Simulation summary

SCAN run on hexagonal close-packed Ti finished: shear modulus (isotropic average) = 53.7 GPa, polycrystalline Young's modulus E = 140 GPa, ν (polycrystalline) = 0.303, elastic constant C11 = 195 GPa, elastic constant C12 = 83.5 GPa, elastic constant C13 = 78.6 GPa [observed: shear modulus 45.6 GPa (α), Young's modulus 110 GPa (approximate), Poisson's ratio 0.32 (298 K), C11 162.4 GPa (single crystal), C12 92 GPa (hcp alpha, single crystal, ultrasonic), C13 69 GPa (hcp, single crystal, 298 K)]
PBE+D3 run on A15 V3Ge [Pm-3n, cubic] finished: shear modulus (isotropic average) = 53.7 GPa, polycrystalline Young's modulus E = 148 GPa, ν (polycrystalline) = 0.378, elastic constant C11 = 266 GPa, elastic constant C12 = 170 GPa, elastic constant C13 = 170 GPa [observed: C11 291.4 GPa (A15, single crystal, 298 K), C12 108.2 GPa (A15, single crystal, 298 K)]
PBE+U run on Cr2ZnO4 [Fd-3m, cubic] finished: shear modulus (isotropic average) = 73.3 GPa, polycrystalline Young's modulus E = 193 GPa, ν (polycrystalline) = 0.316, elastic constant C11 = 252 GPa, elastic constant C12 = 135 GPa, elastic constant C13 = 135 GPa
BEEF-vdW run on AlB2-type ScB2 finished: shear modulus (isotropic average) = 198 GPa, polycrystalline Young's modulus E = 442 GPa, ν (polycrystalline) = 0.119, elastic constant C11 = 500 GPa, elastic constant C12 = 49.3 GPa, elastic constant C13 = 69.8 GPa [observed: Young's modulus 480 GPa (experiment quoted from Levchenko et al.)]
optB88-vdW run on skutterudite IrAs3 finished: shear modulus (isotropic average) = 83.3 GPa, polycrystalline Young's modulus E = 205 GPa, ν (polycrystalline) = 0.231, elastic constant C11 = 249 GPa, elastic constant C12 = 66.1 GPa, elastic constant C13 = 66.1 GPa
SCAN run on WB4 [P63/mmc, hexagonal] finished: shear modulus (isotropic average) = 218 GPa, polycrystalline Young's modulus E = 530 GPa, ν (polycrystalline) = 0.215, elastic constant C11 = 579 GPa, elastic constant C12 = 127 GPa, elastic constant C13 = 109 GPa
revPBE+D3 run on corundum-type Cr2O3 finished: shear modulus (isotropic average) = 99.4 GPa, polycrystalline Young's modulus E = 258 GPa, ν (polycrystalline) = 0.296, elastic constant C11 = 310 GPa, elastic constant C12 = 132 GPa, elastic constant C13 = 173 GPa [observed: shear modulus 129 GPa, Young's modulus 283 GPa (bulk oxide), Poisson's ratio 0.266 (isotropic average of measured elastic constants), C11 374 GPa (single crystal), C12 148 GPa (eskolaite, 298 K), C13 175 GPa (eskolaite, 298 K)]
r2SCAN+rVV10 run on CaF2 [Fm-3m, cubic] finished: shear modulus (isotropic average) = 45.3 GPa, polycrystalline Young's modulus E = 117 GPa, ν (polycrystalline) = 0.290, elastic constant C11 = 176 GPa, elastic constant C12 = 51.5 GPa, elastic constant C13 = 51.5 GPa [observed: shear modulus 42.58 GPa (fluorite, 298 K, Hill average of single-crystal constants, pulse ultrasonic), Young's modulus 111 GPa (polycrystal, conventional grain size), Poisson's ratio 0.28 (fluorite), C11 163.8 GPa (fluorite, single crystal, bending and torsion), C12 47 GPa (single crystal, 298 K)]